First-principles data

At the HSE06 hybrid DFT level, AgCrKO4 (I-4) shows a volume of 20.8 Å³ per atom. According to r2SCAN meta-GGA, HfNiO6Sr2 (P4/mmm) (-1.5% (110) biaxial strain) has a volume of 12.3 Å³ per atom. Experiment gives CO2 (Pa-3) a volume of 14.82 Å³/atom (150 K, diffraction). At the PET-MAD-S 1.6+D3(BJ) (machine-learned potential) level, carbon dioxide (Pbcn) shows a volume of 14.5 Å³ per atom. According to r2SCAN meta-GGA, SSn3Te2 (Cm) has a volume of 30.5 Å³ per atom. According to DFT (PBEsol), RbScSSe (R3m) has a volume of 25.1 Å³ per atom. At the r2SCAN meta-GGA level, SnTi3 (Pm-3m) shows a volume of 17.9 Å³ per atom. At the HSE06 hybrid DFT level, CaK2Se4Ti (P2/m) shows a volume of 26.9 Å³ per atom. According to SevenNet-0 (machine-learned potential), Ni3Rh4 (Cm) (under 5 GPa) has a volume of 12.8 Å³ per atom. At the PET-OMat-S (machine-learned potential) level, Ca2O3Ta (Immm) (under 16 GPa) shows a volume of 11.3 Å³ per atom. According to TPSS, AlBN2 (Pca21) has a volume of 7.9 Å³ per atom. According to r2SCAN+D3(BJ), Mo2ReS4Se2 (Cm) (-0.75% (001) biaxial strain) has a volume of 18.6 Å³ per atom. At the r2SCAN meta-GGA level, GeMgS3 (Pnma) shows a volume of 18.3 Å³ per atom. Experimentally, unstrained Mg4O9Ta2 (P-3c1) has a volume of 10.82 Å³/atom (diffraction). According to MACE-MPA-0 (machine-learned potential), corundum-type Mg4O9Ta2 (-0.75% (0001) biaxial strain) has a volume of 11.1 Å³ per atom. According to r2SCAN meta-GGA, Cu2KP2Rb3 (Pm) has a volume of 28.5 Å³ per atom. At the HSE06 hybrid DFT level, BaFeO8S2 (P-3m1) (uniaxial strain ∥ [0001]: +0.75%) shows a volume of 14.7 Å³ per atom. According to rev-vdW-DF2, S3SeSn2 (C2/m) has a volume of 24.3 Å³ per atom.